PBE gives InNO4 in P3221 (-3% uniaxial strain along [11-20], other dimensions held) an average nearest-neighbour interatomic distance of 1.516 Å, a smallest first-neighbour distance of nitrogen of 1.373 Å and a first-shell N bond distance (max.) of 1.394 Å.
LDA gives GeMgO3 in P4mm a lowest zone-center optical phonon frequency (negative if imaginary) of -61.50 cm^-1.
AM05 predicts that Mn2PtNi5 in P4/mmm has a density of states within about 0.2 eV of the Fermi energy of 1.105 states/eV per atom, a DOS spin polarization near E_F of 11.55 % and a highest spin moment of any atom of 3.190 Bohr magnetons.
PBE predicts that Au2I3 in R-3c (at 8 GPa) (remark: doubtful) has a cell length c of 19.71 Å.
PET-OMAD-S (machine-learned potential) predicts that Nb2Se3 in P21/m has a cell volume per atom of 19.6 Å3/atom. Experiment gives Nb2Se3 (P21/m) a volume of 20.02 Å³/atom (diffraction).
PET-OMat-S (machine-learned potential) gives Si7C in Amm2 a cell volume per atom of 17.6 Å3/atom.
PET-MAD-S 1.6 (machine-learned potential) gives 21R-CSi (+2% biaxial strain in the (0001) plane) a total energy per atom referenced to zero strain of 13.74 meV per atom and an average in-plane normal stress (+ tensile, − compressive) of 10.25 GPa.
PBEsol predicts that AgBaGeLiSe4 in I-4 (+3% uniaxial strain along [001], other dimensions held) has an average nearest-neighbour interatomic distance of 2.559 Å, a smallest first-neighbour distance of selenium of 2.372 Å and a first-shell Se bond distance (max.) of 2.671 Å.
revTPSS predicts that WMo in Cmmm (-3% biaxial strain in the (001) plane) has a cell volume per atom of 15.1 Å3/atom.
HSE06 predicts that magnesite (MgCO3) in R-3c has a theoretical energy band gap of 7.14 eV.
PBEsol gives a sheet of BiInS3 an ionization potential of 6.43 eV.
RPBE predicts that Fe2Y in Fd-3m (on the lattice of ZrFe2) has a net magnetic moment μ of 0.88 μB/atom. Experiment gives unstrained Fe2Y (Fd-3m) a net moment of 0.967 μB/atom (at 4.2 K).
BLYP gives O4RbTiY in I4mm (remark: doubtful) a CBM effective mass of 1.20 m_e.
PBE+U gives Al2CrLi3O6 in P21/c a cell volume per atom of 10.5 Å3/atom.
PBE+D3(BJ) predicts that S8Sn3Zr in C2/m (-0.5% uniaxial strain along [010]) has a total energy per atom referenced to zero strain of 0.221 meV per atom and a tension-positive uniaxial stress of -0.603 GPa.
r2SCAN predicts that δ-Al3Pd2 in P-3m1 has a density of states within about 0.2 eV of the Fermi energy of 0.214 states/eV per atom and a T_m of 1410 K. In experiments on it, the melting point is 940 °C (incongruent).